DFT results

r²SCAN run on Ti2VNi3 (R-3m, #166), -1% uniaxial deformation along [1-100] finished: lattice constant a = 4.789 Å, c = 11.56 Å, density = 6.963 g/cm³, average nearest-neighbour interatomic distance = 2.492 Å, shortest Ni–neighbor distance in the first coordination shell = 2.371 Å, largest Ni–ligand distance in the first coordination shell = 2.416 Å
HSE run on alpha-quartz silicon dioxide, +3% shear deformation between [0001] and [11-20] finished: calculated minimum direct energy gap = 7.993 eV, hole effective mass m_h* harmonically averaged over directions = 2.767 m₀, E_strained − E_unstrained = 1.940 meV/atom, shear stress = 1.602 GPa [measured: unstrained SiO2 (P42/mnm): optical gap 8.75 eV (single crystal, 290 K, optical absorption threshold)]
rev-vdW-DF2 run on GeAsSe (Pnna, #52), +3% uniaxial deformation along [100] finished: atomic volume = 26 Å^3/atom [measured: unstrained GeAsSe (Pnna): volume 24.94 Å³/atom (diffraction)]
BLYP run on dihafnium sulfide (P63/mmc, #194), +2.25% shear deformation between [0001] and [11-20] finished: calculated bandgap energy = 0.0 eV
r²SCAN run on B2Al5As4Sb3 (R3m, #160) finished: E_form = -0.1 eV/atom
RPA@r2SCAN run on TaAl2 (P6422, #181) finished: E_form = -0.1 eV/atom
GGA-PBEsol run on Ga2PN (Pmc21, #26) finished: shear modulus (VRH average) = 68.03 GPa, Young's modulus E in the Hill approximation = 171.8 GPa, Poisson's ratio (Voigt–Reuss–Hill average) = 0.263, Vickers hardness predicted by an empirical model = 10.27 GPa, longitudinal sound speed in the polycrystalline material = 6.505 km/s, polycrystalline shear wave velocity = 3.689 km/s
GGA-PBEsol run on CuAg4 (Immm, #71) finished: electronic density of states near the Fermi level (within about 0.2 eV) = 0.252 states/eV per atom, shear modulus (VRH average) = 29.84 GPa, Young's modulus E in the Hill approximation = 82.95 GPa, Poisson's ratio (Voigt–Reuss–Hill average) = 0.390, longitudinal sound speed in the polycrystalline material = 3.973 km/s, polycrystalline shear wave velocity = 1.686 km/s
HSE run on Ga4TiO8 (C2/m), at 6 GPa finished: calculated bandgap energy = 4.4 eV
GGA-PBEsol run on tantalum metal (Im-3m, #229), +2.25% shear deformation between [001] and [110] finished: calculated bandgap energy = 0.0 eV [measured: unstrained Ta (Im-3m): band gap 0 eV (a metal, no gap)]
GGA-PBEsol run on HfCo4Al5 (P4/mmm, #123) finished: E_form = -0.6 eV/atom
r2SCAN+D3(BJ) run on CS14 (R-3m, #166), pressurized to 1.5 GPa finished: frequency of the lowest Γ-point optical mode (negative values denote imaginary frequencies) = 36.24 cm-1